Simulation summary

rock-salt InN (Fm-3m) | revPBE | volume 13.2 Å³ per atom [observed: InN (P63mc): volume = 15.39 Å³/atom (diffraction)]
MnFePdNi intermetallic (P3m1, No. 156) | MACE-MPA-0 (machine-learned potential) | bulk modulus 115 GPa
cubic niobium monocarbide, biaxially strained by +1.6% in the (001) plane, cell otherwise fixed | PBE | density of states within about 0.2 eV of the Fermi level 0.388 states/eV per atom | mean Fermi velocity 7.773 10⁵ m/s | energy relative to the unstrained cell 12.96 meV/atom | mean in-plane stress, positive in tension 11.34 GPa
CuAl5S8 (F-43m) | PBE+D4 | volume 17.3 Å³ per atom
AlGa$_2$PAs$_2$ (C2, No. 5), under biaxial strain of +1.5% in the (001) plane | GFN1-xTB (tight binding) | volume 23.0 Å³ per atom
Pb3SeTe2 (P-3m1) | MACE-MPA-0 (machine-learned potential) | lowest optical phonon at the zone centre (negative if imaginary) 31.87 cm⁻¹
rhombohedral KAsF6 (R-3), +3% uniaxial strain along [11-20], other dimensions held | PBE | lowest optical phonon at the zone centre (negative if imaginary) 19.95 cm⁻¹ | mean electronic relative permittivity 1.921 | long-wavelength refractive index (mean over directions) 1.386
tungsten molybdenum nitride WMo$_3$N$_4$ (P$\bar{6}$m2, No. 187), uniaxially strained by -4.5% along [0001] | PBEsol | density of states within about 0.2 eV of the Fermi level 0.368 states/eV per atom | energy relative to the unstrained cell 46.51 meV/atom | uniaxial stress, positive in tension -32.37 GPa